RbSb(SO4)F2 (Pna21): theory against experiment

Volume. Calculations give 16.14 Å³/atom with r2SCAN meta-GGA. Measurements give 15.97 Å³/atom (diffraction).